First-principles data

We ran DFT (LDA) on PtSn2VS8 (P-3m1) (magnetic ordering: ferromagnetic) and found that its largest spin moment on one atom is 1.037 μB. We ran TASK on AlLiSiGeO6 (P2) (-0.5% biaxial strain parallel to (010)) and found that its mean electron effective mass is 0.61 electron masses. We ran DFT (PBEsol) on Al2Co2Ti (R3m) (-3% [0001] uniaxial strain, lateral dimensions fixed) and found that its net magnetic moment is 0.19 μB per atom. We ran CHGNet 0.3.0 (machine-learned potential) on Al3CuLiNiY3 (P-62c) (+1.6% biaxial strain parallel to (0001)) and found that its volume is 19.7 Å³ per atom. As measured, MnSrSb2 (orthorhombic Pnma) has an ordered moment of 4 μB (single crystal, for Mn, 80 K, single-crystal neutron diffraction). We ran HISS on MnSrSb2 (P4/nmm) and found that its largest spin moment on one atom is 4.542 μB. When Zn4CuCaBaGe3 (P-4m2) (+1.5% biaxial strain parallel to (001)) is calculated with DFT (PBEsol), the computed band gap is 0.00 eV. We ran MS0 on Pb3BaS4 (P4/mmm) and found that its computed smallest direct gap is 1.157 eV. When Al2Rh4FeCd (P4/mmm) is calculated with N12, the volume is 14.0 Å³ per atom. When Ni2RhRu7 (P3m1) is calculated with hybrid DFT (HSE06), the density of states within about 0.2 eV of the Fermi level is 0.702 states/eV per atom. We ran PET-OMat-S (machine-learned potential) on AlTl8 (I4/mmm) and found that its elastic constant C44 is 7.77 GPa and its Poisson's ratio (Hill average) is 0.398. We ran SevenNet-l3i5 (machine-learned potential) on CdPd4O8 (R-3m) and found that its volume is 14.3 Å³ per atom. We ran DFT (PBEsol) on Ti2HfC (Cmmm) and found that its volume is 15.2 Å³ per atom.